First-principles data

## monoclinic silicon(IV) oxide (SiO₂) (#8)
r2SCAN results
net magnetization: 0.00 Bohr magnetons per atom

## triclinic CuNbO₃F (#2)
r²SCAN+U results
net magnetization: 0.00 Bohr magnetons per atom

## Zr3Cr2Ga6 (Pmmn), double counting: fixed, bands: pbesol, kelvin: 600
PBEsol+DMFT at 600 K with a fixed double counting results
share of the density of states projected onto magnetic ions at the poorer gap edge in dynamical mean-field theory (0 if there is no gap or a wide band sets it): 0.00 %

## BaICl (Pnma)
r²SCAN+rVV10 results
ΔHf: -2.50 eV atom⁻¹

## orthorhombic BaHo₂Te₄ (#62)
HSE06 results
remark: 4f levels left out
calculated bandgap: 1.34 eV

## orthorhombic NiOsO₄ (#65)
r²SCAN+U results
net magnetization: 0.00 Bohr magnetons per atom

## SrLa2Al2O7 (Cmmm)
r²SCAN+rVV10 results
theoretical density: 6.21 g/cc
formation energy with respect to competing phases: 2 meV atom⁻¹
atomisation energy per atom: 6.74 eV atom⁻¹

## half-Heusler LiGaSi
r2SCAN results
V/N: 16.5 Å3/atom
experiment: volume 18.83 Å³/atom (diffraction)

## monoclinic sodium carbodiimide (Na₂CN₂) (#12)
r2SCAN results
calculated bandgap: 3.75 eV

## monoclinic Ba₃Fe₂Ga₂Al₂O₁₂ (#4)
r²SCAN+U results
V/N: 15.7 Å3/atom

## BaIn2 (Imma), (112) surface
r2SCAN results
surface energy: 0.62 J/m2

## monoclinic LiBH₃ (#12)
r2SCAN results
mass loss as H₂ in the first decomposition step: 5.66 %